Calculated properties

r²SCAN+D3(BJ) run on C₆H₃I₂NSe₃ (No. 2), -1.5% uniaxial strain along [010] finished: elastic strain energy = 0.157 meV atom⁻¹, uniaxial stress (+ tensile, − compressive) = -0.176 GPa
MS0 run on Ga8P4As3Sb (P3m1) finished: optical absorption threshold at 10 per micron = 2.525 eV, reflectivity at 589 nm = 33.63 %, real refractive index (589 nm) = 3.749, optical extinction coefficient at a wavelength of 589 nm = 0.203, real refractive index (193 nm) = 1.407, optical extinction coefficient at a wavelength of 193 nm = 2.809
SevenNet-l3i5 (machine-learned potential) run on UCo₂Ge₂ (No. 139), +2.4% biaxial strain in the (001) plane, other dimensions held finished: elastic strain energy = 17.22 meV atom⁻¹, average in-plane stress (σxx + σyy)/2 (tensile > 0) = 6.991 GPa
HSE06 run on NiGeO₃ (No. 155) finished: volume per atom = 9 Å^3/atom
HSE06 run on CdClI (No. 12) finished: calculated minimum direct energy gap = 3.574 eV
rVV10 run on MnPd (P4/mmm), at 12 GPa (remark: not the ground state) finished: calculated band-gap energy = 0.0 eV
r²SCAN+D3(BJ) run on C₁₄H₁₂N₂O₄ (No. 2), -1.6% biaxial strain in the (001) plane finished: volume per atom = 9 Å^3/atom; vs lab value: unstrained C14H12N2O4 (P-1): volume = 9.58 Å³/atom (150 K, diffraction)
SCAN+rVV10 run on ZnCdAs8 (P-1) finished: DOS within ~0.2 eV of EF = 0.059 states/eV per atom
PBEsol run on Ta₆O (No. 12) finished: elastic-constant Debye temperature TD = 319.3 K
vdW-DF-cx run on inverse Heusler Mn₂CoGe (No. 216), +3.6% uniaxial strain along [110] (remark: doubtful) finished: net magnetization = 0.7 μ_B/atom; vs lab value: unstrained Mn2CoGe (F-43m): saturation moment per atom = 0.7475 μB (polycrystal, 5 K, SQUID)
r2SCAN run on BaLa2MgS5 (I4/mcm), -1% uniaxial strain along [110] finished: volume per atom = 25 Å^3/atom
HSE06 run on NbPt₄SSe₉ (No. 156) finished: calculated band-gap energy = 0.0 eV
mTASK run on B₂S₂O₉ (No. 5) finished: harmonic mean of the directional hole effective masses = 2.924 m₀
GW (G₀W₀@HSE06) run on B₄P₃As (No. 121), -1% uniaxial strain along [001] finished: calculated minimum direct energy gap = 2.097 eV
r²SCAN+D3(BJ) run on Lu2CCl2 (R-3m), -2% uniaxial strain along [1-100] finished: calculated band-gap energy = 1.1 eV
r2SCAN run on CaZn7O8 (P3m1) finished: volume per atom = 12 Å^3/atom
HSE06 run on TiVO₄ (No. 109) finished: highest spin moment of any atom = 0.993 μB
HSE06+D3 run on N (C2/m), at 2 GPa finished: ΔV/V = -21.43 %
M11-L run on Al2SbBi (P-4m2) finished: calculated minimum direct energy gap = 1.207 eV
r2SCAN run on Ge3Si3C4 (R3m), at 4 GPa finished: calculated band-gap energy = 0.0 eV
PET-OMAD-S (machine-learned potential) run on SnGePb₄ (No. 156) (remark: without LO-TO splitting) finished: ω_max(Γ) = 180 1/cm
PBEsol run on CdBH₅ (No. 15), -1% biaxial strain in the (001) plane finished: calculated minimum direct energy gap = 2.234 eV
PBEsol run on TaRh2Al (P4/mmm) finished: lowest optical phonon frequency at Γ (imaginary shown as negative) = 133.8 1/cm
PBEsol+SOC run on PdZrF6 (R-3), at 3 GPa finished: DOS within ~0.2 eV of EF = 1.073 states/eV per atom
PBEsol run on CsK5P2 (P3m1) finished: lowest optical phonon frequency at Γ (imaginary shown as negative) = 45.52 1/cm
MACE-MPA-0 (machine-learned potential) run on VFeGaC (No. 164) finished: lowest optical phonon frequency at Γ (imaginary shown as negative) = 69.28 1/cm
r2SCAN run on TiNiSi2 (Pmn21) finished: mass per unit volume = 5.267 g/cc, mean nearest-neighbour distance = 2.404 angstrom, lattice constant a = 3.771 angstrom, unit-cell parameter b = 5.491 angstrom, c-axis length = 4.956 angstrom, average nearest-neighbor distance at the 10-coordinate Ti site = 2.699 angstrom
AM05 run on Sr₂GaP₂O₈F₂ (No. 14), -0.75% biaxial strain in the (001) plane finished: calculated band-gap energy = 0.0 eV
PET-OMAD-S (machine-learned potential) run on Cd₃ZnSe₄ (No. 12) (remark: without LO-TO splitting) finished: ω_max(Γ) = 162 1/cm
HSE06 run on monoclinic Ba₂BiTaO₆ finished: calculated band-gap energy = 3.5 eV; vs lab value: Ba2BiTaO6 (R-3): band gap = 3.2 eV (film, 40 nm, optical absorption)
RPA@PBEsol run on FeRh₂Al (No. 123) (remark: doubtful: it includes the strain energy of another functional's geometry) finished: ΔHf = -0.6 eV per atom
MACE-MPA-0 (machine-learned potential) run on LaCu2O4 (I41/a) finished: shear modulus (VRH average) = 45.19 GPa, polycrystalline Young's modulus (Hill) = 122.0 GPa, c11 = 176.6 GPa, c12 = 98.37 GPa, c13 = 100.3 GPa, c33 = 303.9 GPa